Computed values

Mo₃Zn₂O₈ [P6₃mc, hexagonal], (10-10) surface plane / r²SCAN+U / ionization energy: 4.7 eV; vs experiment: Mo3Zn2O8 (P63mc): ionisation energy = 6.3 eV (polycrystalline film, UPS)
V₂MgRb₂Cs₄PoO₈ [I-4, tetragonal] / DFT (r2SCAN) / density: 3.83 g/cm³ / energy above competing phases: 94 meV/atom / cohesive energy: 4.44 eV/atom
defect chalcopyrite In₂ZnTe₄ / DD-RSH-CAM with spin-orbit coupling / theoretical band gap: 1.7 eV; vs experiment: band gap = 1.4 eV (indirect, photoconductivity)
HfZn₁₂Sr₂₆O₄₀ [Cm, monoclinic] / hybrid DFT (HSE06) / theoretical band gap: 2.6 eV
SnHf₂ [Pnma, orthorhombic], (010) surface plane / DFT (r2SCAN) / work function: 4.2 eV
Sn₇MoMg₈Sb₁₅I [P1, triclinic] / r²SCAN+rVV10 / net moment: 0.0 μB/atom
Gd₂NaO₂ [I4/mmm, tetragonal] / r²SCAN+rVV10 / energy of formation: -2.4 eV/atom
NbLaO₄ [P2₁/c, monoclinic], (012) surface plane / DFT (r2SCAN) / ionization energy: 6.8 eV
CsBO₂ [R-3c, rhombohedral] / DFT (r2SCAN) / volume: 19 Å³/atom; vs experiment: volume = 18.71 Å³/atom (diffraction)
Be₄SrO₅ [C2, monoclinic] / DFT (r2SCAN) / theoretical band gap: 4.7 eV
MnMg₂N₂ [Ibam, orthorhombic] / r²SCAN+rVV10 / density: 3.59 g/cm³ / energy above competing phases: 177 meV/atom / cohesive energy: 4.03 eV/atom
Cu₅La₃ [Cmcm, orthorhombic] / DFT (r2SCAN) / density: 7.00 g/cm³ / energy above competing phases: 9 meV/atom / cohesive energy: 4.09 eV/atom / states at Fermi level: 0.71 per eV per atom
SrLa12Sn2TcO24 [P-1] / DFT (r2SCAN) (remark: the magnetic order is undecided) / largest atomic moment: 1.93 μB / magnetisation: 0.05 T / lead of parallel spins over the best other order: 0.0 meV per magnetic atom
R-Nb₂O₅, Co interstitial defect (Coᵢ) / r²SCAN, against HSE06's band edges / defect's deepest level, from the nearer band edge: 1.51 eV
B₇N₅ [C2/m, monoclinic] / DFT (r2SCAN) / net moment: 0.0 μB/atom
AlScCoO₄ [P2/m, monoclinic] / r²SCAN+U / energy of formation: -3.0 eV/atom